Calculations on Ti3MoCu2 in P-3m1, #164 with PBEsol yield a compression modulus of 158 GPa. With r2SCAN+D3(BJ), we obtain for Al2AsPSe8 in C2, #5 (remark: doubtful: it relaxed to a cell whose proportions differ from the given one's by over 8%) a transverse acoustic velocity v_T in polycrystalline form of 1.487 km/s and an elastic Debye temperature θ_D of 164.5 K. Calculations on MoVS2Se2 in P3m1, #156 (at p = 3 GPa) with LDA yield an average volume per atom of 16.9 Å3/atom. Calculations on MoSiGe in P3212 with BEEF-vdW (remark: without LO-TO splitting) yield an ω_max(Γ) of 346 cm^-1. Calculations on InGaAl2N4 in R3m, #160 (-3.6% (0001) biaxial strain) with PBEsol yield an average volume per atom of 11.2 Å3/atom. Calculations on NiSn in P6_3/mmc, #194 with HSE06 (remark: without LO-TO splitting) yield an ω_max(Γ) of 264 cm^-1. Experiment gives unstrained ZrO2 (phase not stated) a refractive index of 2.2 (at 633 nm). With HSE06+BSE, we obtain for ZrO2 in Pca21 (-1% biaxial strain in the (010) plane) a refractive index at 589 nm including excitonic effects of 2.348. With PBEsol, we obtain for Y4RuNi3 in P4/mmm, #123 a lowest zone-center optical phonon frequency (negative if imaginary) of 52.75 cm^-1, a phonon-limited basal-plane resistivity at 300 K of 13.26 μΩ cm, a phonon-limited resistivity along the c axis at 300 K of 8.679 μΩ cm, an electron-phonon interaction constant lambda of 0.201 and a 300 K electron mean free path of 11.89 nm. As measured, unstrained Mo (Im-3m) has a volume of 15.58 Å³/atom (diffraction). With r2SCAN, we obtain for body-centered cubic molybdenum (-0.8% (111) biaxial strain) an average volume per atom of 15.5 Å3/atom. Calculations on Li3ScAs2 in P-3m1, #164 with PBEsol (remark: without LO-TO splitting) yield an ω_max(Γ) of 479 cm^-1. With r2SCAN+rVV10, we obtain for K2NaAsBr2Cl4 in I4/mmm a ΔE_f of -1.60 eV atom⁻¹. With HSE06, we obtain for Ti3In in Pm-3m, #221 a theoretical bandgap of 0.00 eV. Calculations on ZrRh2Pd in P4/mmm, #123 with HSE06 yield a lowest zone-center optical phonon frequency (negative if imaginary) of 149.7 cm^-1. Calculations on In4AlPSb4 in R3m, #160 with LAK (remark: doubtful: it includes the strain energy of another functional's geometry) yield a ΔE_f of -0.28 eV atom⁻¹. Experimentally, MgO (Fm-3m) has a bulk modulus of 167 GPa (room temperature or extrapolated to static limit). Calculations on magnesium oxide (MgO) in F-43m, #216 with AFQMC yield a compression modulus of 132 GPa. Calculations on MoRh2Zn in P4/mmm, #123 with r2SCAN yield an average volume per atom of 13.9 Å3/atom. Calculations on Rb2TlCO3F in P21/m with PBEsol yield an electron effective mass m* of 0.87 m0. With PBEsol, we obtain for Sr3Al2SnGe in Imm2, #44 a DOS within ~0.2 eV of E_F of 0.312 states/eV per atom, a Hill shear modulus of 28.88 GPa, an E_VRH of 70.22 GPa, a Poisson's ratio (Voigt–Reuss–Hill average) of 0.216, a longitudinal sound velocity v_l (polycrystalline) of 4.391 km/s and a transverse acoustic velocity v_T in polycrystalline form of 2.644 km/s. Measurements on GeSe2 (amorphous) find an optical gap of 2.18 eV (298 K, Tauc gap). Calculations on germanium diselenide (GeSe2) in Fdd2, #43 with r2SCAN yield a theoretical bandgap of 1.88 eV. Calculations on Zn3S2Te in I-4m2 (+1.2% biaxial strain in the (001) plane) with r2SCANh yield a theoretical bandgap of 2.23 eV. Calculations on TiSiO4 in Cmmm with r2SCAN yield a unit cell dimension a of 6.223 Å, a unit-cell parameter b of 6.292 Å, a c-axis lattice parameter of 2.794 Å, a volumetric mass density of 4.249 g cm⁻³, a mean nearest-neighbour (NN) spacing of 1.822 Å and a shortest bond length from O to its first coordination sphere of 1.799 Å. Calculations on BaSeBr in Immm, #71 (-1.5% [010] uniaxial strain) with PBEsol yield an E_strain of 0.479 meV atom⁻¹ and a uniaxial stress (tension positive) of -0.292 GPa. With PET-MAD-S 1.6 (machine-learned potential), we obtain for Al5Sb3Se3 in Pmm2 a Hill shear modulus of 20.90 GPa, an E_VRH of 52.62 GPa, a Poisson's ratio (Voigt–Reuss–Hill average) of 0.259, a longitudinal sound velocity v_l (polycrystalline) of 4.051 km/s, a transverse acoustic velocity v_T in polycrystalline form of 2.311 km/s and an elastic Debye temperature θ_D of 250.5 K. With r2SCAN, we obtain for Cs2Na2MgZnO4 in C2, #5 a mean electronic dielectric constant ε_∞ of 3.330 and a polarization-averaged long-wavelength refractive index of 1.825. Calculations on CsAuSe3 in C2/c with PBEsol yield a lowest zone-center optical phonon frequency (negative if imaginary) of 22.41 cm^-1. Calculations on Fe2Sn3Si in I4mm, #107 with PBEsol yield a theoretical bandgap of 0.00 eV. Calculations on SnCdSeTe in Pm, #6 (using the SnGeSeTe cell parameters) with LDA yield a DOS within ~0.2 eV of E_F of 0.243 states/eV per atom and an avg. Fermi velocity v_F of 6.036 10⁵ m/s. With HSE06, we obtain for TaW2Mo in Immm, #71 (at p = 8 GPa) a lowest zone-center optical phonon frequency (negative if imaginary) of 163.7 cm^-1. Calculations on Cu2MnZrSe4 in Fmm2, #42 with PBEsol yield a volumetric mass density of 5.396 g cm⁻³, a mean nearest-neighbour (NN) spacing of 2.424 Å, a unit cell dimension a of 8.019 Å, a unit-cell parameter b of 8.032 Å, a c-axis lattice parameter of 11.26 Å and an average Se-site bond length (4 nearest neighbors) of 2.452 Å. Calculations on RbSe in Immm with r2SCAN yield a ΔE_f of -1.09 eV atom⁻¹. Calculations on ScAsS2 in P1, #1 with HSE06 (remark: doubtful) yield an electron effective mass m* of 0.51 m0. Calculations on AuGaTe2 in P1, #1 with rVV10 yield an average volume per atom of 30.5 Å3/atom.